Simulation summary

- tetragonal Hf2Ge (space group I4/mcm): r²SCAN magnetic moment per atom 0.00 μ_B/atom
- rhombohedral VZnLiO4 (space group R3): r²SCAN+U formation energy from the elements -2.26 eV atom⁻¹
- PdPtBi2 (space group P-3m1), (10-10) surface: r²SCAN WF 4.20 eV
- chalcopyrite SnZnP2, (110) facet: r²SCAN surface energy per unit area 0.83 J m-2
- Sc6Ru7Ga16 (space group Fm-3m), (210) surface: r²SCAN+rVV10 surface energy per unit area 1.79 J m-2
- tetragonal Cu3GeS4 (space group I-42m): r²SCAN+rVV10 equilibrium crystal shape (ECS) elongation 1.03, flatness of the crystal's equilibrium form 1, surface energy weighted by Wulff facet area fractions 0.76 J m-2, E_form (5 nm NP) -0.326 eV atom⁻¹, degree of sphericity of the equilibrium crystal habit 0.96, {001} Wulff area fraction 6 %
- hexagonal Pb2RuHf6 (space group P-62m), (10-10) facet: r²SCAN WF 4.10 eV
- orthorhombic SnAg2BaS4 (space group I222): r²SCAN V/N 25.4 Å3/atom [observed: volume = 24.78 Å³/atom (diffraction)]
- triclinic V4Co3CaO12 (space group P1): r²SCAN+U (remark: the magnetic order is undecided) largest local moment 2.55 μ_B, μ0M 0.00 T, FM stabilisation energy against the most favourable competing order -2 meV per magnetic atom
- tetragonal Tb5TlTe4 (space group I4/m): r²SCAN (remark: 4f moments left out) magnetic moment per atom 0.00 μ_B/atom
- tetragonal Al7CuLa2 (space group P4mm): r²SCAN bulk modulus B 79 GPa
- rhombohedral Y2CS (space group R-3m): r²SCAN magnetic moment per atom 0.00 μ_B/atom
- cubic Fe15Ti16As (space group Fm-3m): r²SCAN formation energy from the elements -0.25 eV atom⁻¹
- β-V2Zn2O7 (space group C2/m), Si substituting for vanadium: derived from HSE06, and from the study of a defect (r²SCAN, against HSE06's band edges, with one trapped carrier's self-interaction removed) energy separation between the dopant's acceptor level and the closer band edge 0.73 eV
- monoclinic V4Ni2O9 (space group Cc), (010) facet, on: anion: r²SCAN+U CH3 adsorption energy at an anion site 0.30 eV
- orthorhombic SnRh5Ti2 (space group Pbam): r²SCAN magnetic moment per atom 0.00 μ_B/atom
- La4Ga2O9 (space group P21/c): HSE06 computed bandgap energy 5.35 eV
- hexagonal Rh3CaB2 (space group P6/mmm), (21-30) facet: r²SCAN surface energy per unit area 2.11 J m-2
- orthorhombic GaGd3O6 (space group Cmc21): an estimate of Ce³⁺'s light (PBEsol ΔSCF and a learned potential's force constants, scaled to measurement) est. Ce(III) 5d-to-4f transition energy in emission 2.76 eV
- cubic InRu4Zr3 (space group Im-3m), (110) facet: r²SCAN (remark: on the ZrRu side of (110), O next to Zr, H to Ru) DFT-r2SCAN reaction barrier for H2O dissociation from the adsorbed molecular precursor 0.27 eV, ETS for H2O dissociation in r2SCAN -0.611 eV
- InAsO3 (space group R3m): HSE06 computed bandgap energy 4.47 eV
- orthorhombic VBaKO4 (space group Pnma): r²SCAN+rVV10 computed bandgap energy 4.40 eV
- Sr8Ca15TiSb16 (space group Cm): HSEsol computed bandgap energy 1.40 eV
- BaAg2CuV2O8 (space group P-1): r²SCAN formation energy from the elements -1.99 eV atom⁻¹